Calculated properties

r²SCAN run on WOs2 (space group Cmcm) finished: heat of formation = 0.06 eV/atom
r²SCAN+rVV10 run on potassium tetrasilicate (space group P-3) finished: heat of formation = -2.87 eV/atom [measured: K2Si4O9 (triclinic, P-1): formation enthalpy -4315.8 kJ/mol, or -2.982 eV/atom (298 K)]
r²SCAN run on delafossite copper gallium oxide finished: heat of formation = -1.51 eV/atom
r²SCAN+rVV10 run on ScCsTe2 (space group P63/mmc) finished: heat of formation = -1.49 eV/atom
r²SCAN+rVV10 run on PbCdTeO6 (space group P-31c) finished: heat of formation = -1.17 eV/atom
r²SCAN run on CsTh2ZrAs4 (space group R-3m) finished: heat of formation = -1.26 eV/atom
r²SCAN run on AlRu2La2 (space group Immm) finished: heat of formation = -0.40 eV/atom
r²SCAN run on Pb3(AsO4)2 (space group R-3m) finished: heat of formation = -1.43 eV/atom [measured: Pb3(AsO4)2 (P21/c): formation enthalpy -1780.2 kJ/mol (298 K)]
r²SCAN+rVV10 run on CdCuI3 (space group P-31m) finished: heat of formation = -0.47 eV/atom
r²SCAN+rVV10 run on PtZrGe (space group F-43m) finished: heat of formation = -1.11 eV/atom
r²SCAN+rVV10 run on CdP2H4 (space group I-42d) finished: heat of formation = -0.07 eV/atom
r²SCAN run on CsKTl2Cl4 (space group I4mm) finished: heat of formation = -1.68 eV/atom
r²SCAN run on Pt2Gd5Sb (space group I4/mcm) finished: heat of formation = -1.04 eV/atom
r²SCAN run on Bi4K3Te8 (space group R-3m) finished: heat of formation = -0.58 eV/atom
r²SCAN run on TiRb4O4 (space group C2/c) finished: heat of formation = -2.21 eV/atom
r²SCAN+rVV10 run on KTi2As2H (space group P4/mmm) finished: heat of formation = -0.76 eV/atom
r²SCAN run on RbY(SO4)2 (space group P-3m1) finished: heat of formation = -2.25 eV/atom
r²SCAN run on C11b molybdenum disilicide finished: heat of formation = -0.47 eV/atom [measured: formation enthalpy -137.1 kJ/mol (298 K, combustion calorimetry)]
r²SCAN run on BiLa3O4Se3 (space group Amm2) finished: heat of formation = -2.56 eV/atom
r²SCAN run on Rh4Gd3As4 (space group Pmmm) finished: heat of formation = -1.12 eV/atom
r²SCAN run on Sn4Sc4Ba3 (space group I4/mmm) finished: heat of formation = -0.71 eV/atom
r²SCAN run on GaPd (space group Pm-3m) finished: heat of formation = -0.56 eV/atom [measured: GaPd (P213): formation enthalpy -143.2 kJ/mol (powder, direct synthesis calorimetry)]
r²SCAN+rVV10 run on RbKLiP (space group P-3m1) finished: heat of formation = -0.43 eV/atom
r²SCAN+rVV10 run on lithium yttrium bromide (space group C2/m) finished: heat of formation = -1.89 eV/atom